First-principles data

Crystal  Space group  Method  Calculated band gap [eV]  measured
CuPt-ordered InAlP2  R3m  r2SCANh  2.15  Al0.5In0.5P (alloy, F-43m): smallest direct gap = 2.69 eV (film, 5 K)
Be2PtS3  P-4m2  HSE06 hybrid DFT  2.42  -
trigonal NaLi(BH$_4$)$_2$  P3m1  HSE06 hybrid DFT  7.72  -
triclinic lithium thallium bromide (Li$_3$Tl$_3$Br$_{10}$)  P$\bar{1}$  HSE06 hybrid DFT  2.52  -